| Compound | Space group | System | Functional | Result | experiment |
|---|---|---|---|---|---|
| orthorhombic WMnAl2O8 | Cmmm | - | HISS | CBM effective mass 0.56 mₑ | - |
| monoclinic Sr2KCsSTe2 | Cm | - | HSE06 hybrid DFT | CBM effective mass 0.29 mₑ | - |
| Rh3Al4 | R-3m | (0001) surface, 13.4 Å film | HISS | DOS near E_F (about ±0.2 eV) 0.388 states/eV per atom | - |
| monoclinic Ga5NPAs3 | Cm | (010) slab, 5.7 Å thick film | SG4 | ionisation energy 5.2 eV | - |
| trigonal K2Fr4I3Cl3 | P-3m1 | - | DD-PBE0 | calculated E_gap 5.9 eV | - |
| Sn2Ge6SeTe7 | P1 | neutral Ge vacancy (site 3 of 6), 32-atom cell | vdW-DF | calculated largest spacing between adjacent energy levels near the Fermi level 0.407 eV; calculated highest occupied to lowest unoccupied eigenvalue gap 0.000 eV | - |
| GeSi3 | I-42d | (110) surface, 15.5 Å film, hydrogen-capped | HSEsol+SOC | ionisation energy 4.9 eV | - |
| Sc4S3 | Cmmm | neutral S vacancy (site 1 of 2), 28-atom cell, Sc-rich | PET-OMAD-S (machine-learned potential) | formation energy 0.7 eV | - |
| tetragonal Ga2WTi2 | P4/mbm | - | r2SCAN meta-GGA | V/N 16 Å3/atom | - |
| rhombohedral AlNdH6 | R-3m | - | GGA-PBEsol | unit-cell edge length a 6.262 Å; c-axis length 6.069 Å; crystal density 4.285 g/cm3; average nearest-neighbor distance ⟨d_NN⟩ 1.803 Å; shortest interatomic distance 1.731 Å | a = 6.385, c = 6.174 Å (powder, diffraction refinement) |
| monoclinic Ir2Fe | C2/c | neutral C at an interstitial site, 48-atom host supercell, Fe-rich regime | PET-OMat-S (machine-learned potential) | formation energy 1.5 eV | - |
| rhombohedral TaLa2NaO6 | R3 | - | r2SCAN meta-GGA | unit-cell edge length a 5.851 Å; c-axis length 14.22 Å | - |